Compound; Symmetry; Case; Method; Remark; Highest Γ-point phonon frequency [cm^-1]; measured
hcp hafnium; -; +1.5% biaxial strain in the (10-10) plane; DFT (PBE); without LO-TO splitting; 92; -
Rb2Sn2H5Br; #123; -; PET-MAD-S 1.6 (machine-learned potential); without LO-TO splitting; 1129; -
TlAlPAs; #156; -; PET-OMAD-S (machine-learned potential); without LO-TO splitting; 392; -
KTlAl2H8; #65; -; PET-MAD-S 1.6 (machine-learned potential); without LO-TO splitting; 1825; -
Li6PBi; #187; -1.5% biaxial strain in the (0001) plane; DFT (PBEsol); without LO-TO splitting; 503; -
Pb2ZrGeO6; Amm2; -; SevenNet-l3i5 (machine-learned potential); without LO-TO splitting; 690; -
Cu2PbGeS4; #82; -2.4% biaxial strain in the (001) plane; DFT (r2SCAN); without LO-TO splitting; 351; -
zinc-blende aluminum antimonide; -; -; PBE+D3(BJ); without LO-TO splitting; 319; highest zone-centre phonon = 319 cm⁻¹ (infrared reststrahlen reflectivity)
GeSiS2Se2; C2; +0.5% uniaxial strain along [001]; DFT-LDA; without LO-TO splitting; 516; -
silver bismuth sulfide; #166; +1.2% uniaxial strain along [11-20]; DFT (PBEsol); without LO-TO splitting; 250; -
GaAlP2; #156; -; GFN1-xTB (tight binding); without LO-TO splitting; 393; -
LaTiAl4; P6/mmm; -; DFT (PBEsol); without LO-TO splitting; 374; -